r2SCAN+rVV10 run on Hf4S3Se3Te2 (P3m1) (remark: without LO-TO splitting) finished: highest optical phonon frequency at Γ = 301 1/cm
MACE-MPA-0 (machine-learned potential) run on CuHg2InSe4 (Cm) (remark: without LO-TO splitting) finished: highest optical phonon frequency at Γ = 183 1/cm
LDA run on 2H-NbS2, +2% [11-20] uniaxial strain (remark: without LO-TO splitting) finished: highest optical phonon frequency at Γ = 410 1/cm; vs measured: unstrained NbS2 (3-layer polytype, R3m): highest zone-centre phonon 450 cm⁻¹ (Raman spectroscopy)
PET-OMat-S (machine-learned potential) run on CdHg2ZnS4 (Cm), -1.5% [100] uniaxial strain (remark: without LO-TO splitting) finished: highest optical phonon frequency at Γ = 298 1/cm